Calculated properties

V4InC3 (P63/mmc) by DFT (r2SCAN) → mean atomic volume 11.0 Å3/atom
CaGe₂P₂ (#105) by DFT (r2SCAN) → mean atomic volume 22.4 Å3/atom
C₁₆H₂₀Gd₂O₂₀S₂ (#2) by r²SCAN+rVV10 → mean atomic volume 9.8 Å3/atom
AgCuPO₄ (#82) by DFT (r2SCAN) → mean atomic volume 12.8 Å3/atom [observed: AgCuPO4 (P21/c): volume 11.65 Å³/atom (293 K, diffraction)]
LaMgPd₂ (#59) by DFT (r2SCAN) → mean atomic volume 21.9 Å3/atom
Ti₄IrGa (#12) by DFT (r2SCAN) → mean atomic volume 15.8 Å3/atom
NbPtAl (P63/mmc) by DFT (r2SCAN) → mean atomic volume 15.8 Å3/atom
Dy₃CuGeSe₇ (#173) by DFT (r2SCAN) → mean atomic volume 23.3 Å3/atom [observed: volume 22.87 Å³/atom (153 K, diffraction)]